Computed values

When tetragonal Mg$_2$La$_2$Sb$_2$O (I4/mmm) is calculated with DFT-PBEsol, the volume is 22.8 Å³/atom.
We ran DFT (r2SCAN) on Cu2CdSnTe4 (I-42m) (-2.4% biaxial strain in the (110) plane) and found that its strain normal to the (110) plane is 2.054 %.
We ran rev-vdW-DF2 on trigonal Ga$_3$AlSe$_3$S (P3m1) (-0.75% biaxial strain in the (0001) plane) and found that its volume is 23.9 Å³/atom.
When cubic Cu$_4$Cd$_3$SnBi$_4$ (P$\bar{4}$3m) is calculated with vdW-DF3-opt1, the volume is 22.6 Å³/atom.
We ran DFT (r2SCAN) on orthorhombic Pd$_{10}$CdGaAs$_2$ (Pmmm) (-1% biaxial strain in the (100) plane) and found that its longest distance from Cd to its first shell of neighbours is 2.884 Å and its strain normal to the (100) plane is 1.250 %.
When SrCa3Cu4 (P3m1) (+1% uniaxial strain along [1-100]) is calculated with DFT (LDA), the density of states within about 0.2 eV of the Fermi level is 0.528 states/eV per atom.
We ran DFT-PBEsol on tetragonal MgSc$_2$Ni (P4/mmm) and found that its bulk modulus is 59 GPa.
When tetragonal MnFeAu$_4$Ga$_2$ (P4/mmm) (on the lattice of MnFePt4Ga2) is calculated with PBEsol+DMFT, the computed band gap is 0.00 eV.
When In3Sb2Te (P63/mmc) is calculated with PET-MAD-S 1.6 (machine-learned potential), the shear modulus (Hill average) is 13.89 GPa, the Young's modulus (Hill average) is 38.08 GPa, the elastic constant C11 is 70.90 GPa, the elastic constant C12 is 40.47 GPa, the elastic constant C13 is 36.23 GPa and the elastic constant C33 is 75.24 GPa.
We ran DFT (r2SCAN) on AgLa2N2O (#12) and found that its hole mass (harmonic mean over directions) is 0.576 m_e.
When Mn3Cr3Ge2 (R32) is calculated with DFT (r2SCAN), the density of states within about 0.2 eV of the Fermi level is 1.009 states/eV per atom.
We ran DFT (r2SCAN) on orthorhombic Zr$_3$NiO (Cmcm) (+2.25% biaxial strain in the (010) plane) and found that its energy relative to the unstrained cell is 14.43 meV/atom and its mean in-plane stress, positive in tension is 6.229 GPa.
We ran DFT (r2SCAN) on tetragonal Mn$_2$Au$_{10}$AlIn (I4/mmm) (spins ferromagnetic) and found that its magnetic moment is 0.68 μB/atom.
We ran CHGNet 0.3.0 (machine-learned potential) on tetragonal Ru$_2$PO$_5$ (I4$_1$/amd) and found that its lowest optical phonon at the zone centre (negative if imaginary) is -175.1 cm⁻¹.
We ran r²SCAN+rVV10 on trigonal VMo$_2$TaSe$_8$ (P3m1) (-0.75% uniaxial strain along [11-20]) and found that its magnetic moment is 0.14 μB/atom.
When C2H10N2O5 (P21212) (at 4 GPa) is calculated with HSE06+D3(BJ), the computed smallest direct gap is 5.020 eV.
When tetragonal HgCoC$_4$N$_4$Se$_4$ (I$\bar{4}$) (+0.8% biaxial strain in the (001) plane) is calculated with HISS, the hole mass (harmonic mean over directions) is 2.536 m_e and the largest spin moment on one atom is 2.623 μB.
When trigonal NaBaLaBr$_6$ (P3) is calculated with hybrid DFT (HSE06), the computed band gap is 5.19 eV.
When TiSnTe4 (Cmc21) is calculated with r²SCAN+rVV10, the volume is 30.4 Å³/atom.
When tetragonal Au$_2$CuP (P4/mmm) is calculated with PET-MAD-S 1.6 (machine-learned potential), the lowest optical phonon at the zone centre (negative if imaginary) is 52.28 cm⁻¹.
When cubic LiZrRhGe (F$\bar{4}$3m) is calculated with PBEsol+DMFT, the largest lasting moment of a d shell in the paramagnet is 0.041 μB and the largest instantaneous moment of a d shell is 1.205 μB.
When orthorhombic Cd$_2$ZnSSe$_2$ (Cmc2$_1$) (+2.4% uniaxial strain along [100]) is calculated with hybrid DFT (HSE06), the longest distance from Se to its first shell of neighbours is 2.674 Å and the mean transverse strain is -0.822 %.
We ran PET-OMat-S (machine-learned potential) on Z phase (NbCrN) (+1.6% biaxial strain in the (100) plane, other dimensions held) and found that its energy relative to the unstrained cell is 9.816 meV/atom and its mean in-plane stress, positive in tension is 8.239 GPa.
We ran DFT (r2SCAN) on orthorhombic Mg$_5$Cd (Amm2) (on the lattice of Mg5In) and found that its mean distance to the nearest neighbour is 3.133 Å and its mean distance from the Cd site to its 12 nearest neighbours is 3.161 Å.
In the lab, unstrained In3S4 (Fd-3m) shows a volume of 22.02 Å³/atom (diffraction). We ran DFT (r2SCAN) on In3S4 (Fd-3m) (-1% biaxial strain in the (001) plane) and found that its volume is 24.0 Å³/atom.
When NpOI (P4/nmm) is calculated with DFT (LDA) (remark: doubtful), the density of states within about 0.2 eV of the Fermi level is 2.348 states/eV per atom and the spin polarisation near the Fermi level is 100 %.
We ran hybrid DFT (HSE06) on Cs2PdO2 (Immm) and found that its computed band gap is 2.46 eV.
In the lab, WPbO4 (I41/a) shows a formation enthalpy of -1121 kJ/mol (298 K, Kubaschewski's thermochemical tables). When cubic WPbO$_4$ (P2$_1$3) is calculated with optB86b-vdW (remark: doubtful: it includes the strain energy of another functional's geometry), the formation energy is -2.02 eV/atom.
When monoclinic Zn$_4$S$_2$SeTe (Pm) (-2.4% biaxial strain in the (001) plane, other dimensions held) is calculated with Stillinger-Weber (force field), the energy relative to the unstrained cell is 17.63 meV/atom and the mean in-plane stress, positive in tension is -5.397 GPa.
As measured, CaCo2As2 (I4/mmm) has an ordered moment of 0.37 μB (for Co, 10 K, saturation magnetisation). When CaCo2As2 (I4/mmm) is calculated with PBEsol+SOC, the density of states within about 0.2 eV of the Fermi level is 0.573 states/eV per atom, the largest spin moment on one atom is 0.594 μB and the largest orbital moment on one atom, in size is 0.033 μB.
Experiment gives unstrained Fe2O3 (α, corundum, R-3c) an ordered moment of 5 μB (for Fe). We ran DFT (r2SCAN) on post-perovskite Fe2O3 (Cmcm) (+1.2% biaxial strain in the (010) plane) and found that its density of states within about 0.2 eV of the Fermi level is 0.208 states/eV per atom, its spin polarisation near the Fermi level is 65.46 %, its largest spin moment on one atom is 4.123 μB, its energy relative to the unstrained cell is 2.593 meV/atom and its mean in-plane stress, positive in tension is 4.102 GPa.
We ran PBEsol+DMFT on LaNi2C4 (I41/amd) and found that its largest lasting moment of a d shell in the paramagnet is 0.042 μB, its largest instantaneous moment of a d shell is 0.925 μB and its mass enhancement of the quasiparticles is 1.063.